alpha-Bi2O3 (P21/c) by PBE0 → E_f -1.13 eV/atom [measured: formation enthalpy -573.9 kJ/mol, or -1.19 eV/atom]
CdCl2-type Cl₂Co by LAK → E_f -1.22 eV/atom [measured: formation enthalpy -313 kJ/mol (CdCl2 type)]
orthorhombic C₆CrO₆ (Pnma, #62) by r2SCAN0 → E_f -0.68 eV/atom
cristobalite-like BO₄P by r2SCANh → E_f -2.51 eV/atom
trigonal SSeZr (P3m1, #156) by LAK → E_f -1.65 eV/atom
trigonal Al₃Pt₂ (P3̄m1, #164) by revPBE → E_f -0.98 eV/atom [measured: formation enthalpy -475 kJ/mol (quoted from the de Boer and Pretorius compilations)]
rhombohedral B₆BrK₃O₁₀ (R3m, #160) by LAK → E_f -2.52 eV/atom
cubic ILi (Fm3̄m, #225) by RPBE → E_f -1.15 eV/atom [measured: formation enthalpy -64.8 kcal/mol (single crystal, 298 K)]
Heusler Ni2TiGa (Fm-3m) by LAK → E_f -0.48 eV/atom [measured: formation enthalpy -170 kJ/mol (give or take 0.023, by high-temperature direct reaction calorimetry)]
CoPS3 (C2/m) by rev-vdW-DF2 → E_f -0.29 eV/atom
monoclinic HI₃O₉Sr (P2₁/c, #14) by r2SCAN+rVV10 → E_f -0.97 eV/atom
monoclinic BrFeO₅Te₂ (P2₁/c, #14) by r2SCAN → E_f -1.15 eV/atom
rhombohedral CdCl₂ (R3̄m, #166) by revPBE (remark: it relaxed far from the starting structure) → E_f -1.08 eV/atom [measured: formation enthalpy -1.353 eV/atom (298 K)]
H-form O₁₀P₄ by PBE (remark: it relaxed far from the starting structure) → E_f -1.93 eV/atom [measured: formation enthalpy -360 kcal/mol for P2O5 (M form, 291 K, from white P, combustion calorimetry)]
hexagonal Ge₃Zr₅ (P6₃/mcm, #193) by vdW-DF3-opt2 → E_f -0.83 eV/atom
RbInS2 (C2/c) by vdW-DF-cx → E_f -1.00 eV/atom